Simulation summary

With LDA, we obtain for the (001) orthorhombic Au₅Ag₆Ga surface in Immm (6.0 Å thin film) a work function of 4.98 eV.
Calculations on Mo substituting for Se (site 1 of 2) in epsilon-InSe in P-6m2 (1 in 16) with HSE06 (remark: doubtful: a hybrid seldom loses a moment, so this one has probably kept a false state from its start) yield a theoretical widest gap near the Fermi level of 0.221 eV, a theoretical gap between filled and empty levels of 0.000 eV, a net spin moment of the cell of 0.000 μB and a largest spin moment on one atom of 0.151 μB. Experiment gives undoped InSe (P-6m2) a band gap of 1.31 eV (4 K, near-band-edge photoluminescence peak).
With PBEsol, we obtain for a Na substitutional on Ca (Na_Ca) in cubic SrCaGe in F4̄3m (1/8 substitution) (remark: doubtful: the moment doesn't fit the electron count, so bands are partly filled on this k-mesh) a net spin moment of the cell of 0.797 μB and a largest spin moment on one atom of 0.026 μB.
With LDA, we obtain for the (0001) surface of RhPd in P-3m1 (8.9 Å film) (remark: doubtful: it includes the strain energy of another functional's geometry) a surface energy of 1.78 J/m2.
Calculations on neutral Ni on the Ir site (Ni_Ir) in rhombohedral MgNi₂IrO₆ in R3 (40-atom supercell) with r²SCAN (remark: doubtful) yield a net spin moment of the cell of 5 μB and a largest spin moment on one atom of 1.357 μB.
With HSE06, we obtain for the (100) orthorhombic Ni₅Ge surface in Cmmm (7.1 Å thin film) (remark: doubtful: the cells may be in different spin or electronic states, so their differences needn't come from the stated change) a net moment of 0.65 μB/atom.
With r²SCAN+SOC, we obtain for a neutral Y vacancy in Y2ZnAl in Fm-3m (32-atom cell, from the pure elements) a defect formation energy of 2.50 eV.
With r²SCAN, we obtain for the (110) surface of Pb2Sn2S3Se in P4mm (14.7 Å film) an electron affinity of 3.40 eV.
Calculations on La3MoO6 in R-3 with HSE06 (remark: not the ground state) yield a theoretical gap between filled and empty levels of 2.548 eV and a largest spin moment on one atom of 2.051 μB.
Calculations on the (100) surface of Al2PAs in Pmn21 (3.9 Å film) with HSE06 yield a mean distance to the nearest neighbour of 2.318 Å, a distance between the film's outermost nuclei of 2.504 Å and a shortest distance between two atoms of 2.289 Å.
With BEEF-vdW, we obtain for an In substitutional on Al (In_Al) (site 1 of 5) in monoclinic NiAg₄Al₅ in Pm (1/20 substitution) a substitution energy of 0.48 eV.
With PBEsol, we obtain for Ca6Mg2O in Fm-3m a density of states within about 0.4 eV of the Fermi level of 0.844 states/eV per atom.